Calculated properties

ThSi2-type YSi₂ [I4₁/amd] / PBEsol (remark: without LO-TO splitting) / highest phonon wavenumber at q = 0 (without LO–TO splitting): 443 cm^-1
RhAl3S6 [R-3], -0.8% uniaxial strain along [0001] / PET-OMat-S (machine-learned potential) / cell volume per atom: 17.8 Å³ per atom
ordered Ta₀.₇₅Nb₀.₂₅Ru [Imm2] / RPA@r2SCAN / formation enthalpy: -0.33 eV/atom
MgAg₂SiSe₄ [I4̄2m] / PBEsol / cell volume per atom: 22.0 Å³ per atom
EuMn₂Sb₂ [P3̄m1] / PET-OMat-S (machine-learned potential) (remark: not the ground state) / lowest zone-centre optic mode frequency (negative when imaginary): 54.79 cm^-1
Sr₄PbTeSe₄ [I4/m] / PBEsol / cell volume per atom: 30.7 Å³ per atom
InAl₃N₃Sb [Pm] / HSE06 / B0: 76 GPa
TiAu₅ [Cmmm], under an applied pressure of 10 GPa / HSEsol / cell volume per atom: 15.9 Å³ per atom
ordered Ba₀.₂₅Sr₀.₇₅O [P6₃/mmc] / PBEsol (remark: doubtful: two programs disagree under PBEsol) / mixing energy relative to BaO and SrO in the P63/mmc structure: 29.45 meV/atom
Ga₂C [P6₃/mmc] / HSE06 / lowest zone-centre optic mode frequency (negative when imaginary): 69.49 cm^-1
Cu₃In₂Ge [P6/mmm] / r2SCAN (remark: without LO-TO splitting) / highest phonon wavenumber at q = 0 (without LO–TO splitting): 232 cm^-1
AcSeBr [P4/nmm] / r2SCAN / a-axis lattice constant: 5.261 Å / unit-cell edge length c: 7.473 Å / calculated density: 6.195 g/cc / average nearest-neighbour interatomic distance: 3.182 Å / average distance from Se to its 4 nearest neighbors: 3.078 Å
ZrTaIr₆ [P4/mmm] / HSE06 (remark: doubtful: it includes the strain energy of another functional's geometry) / formation enthalpy: -0.90 eV/atom
LiInSSe [I2₁2₁2₁], +3% uniaxial deformation along [100] / PBEsol / cell volume per atom: 24.2 Å³ per atom
MnO₂ [Pnnm], under an applied pressure of 4.5 GPa / r2SCAN / cell volume per atom: 9.0 Å³ per atom [experiment: MnO2 (P42/mnm) at ambient pressure: volume 9.30 Å³/atom (diffraction)]
ordered Sr₀.₅Ca₀.₅S [R3̄m] / PBEsol (remark: without LO-TO splitting) / highest phonon wavenumber at q = 0 (without LO–TO splitting): 254 cm^-1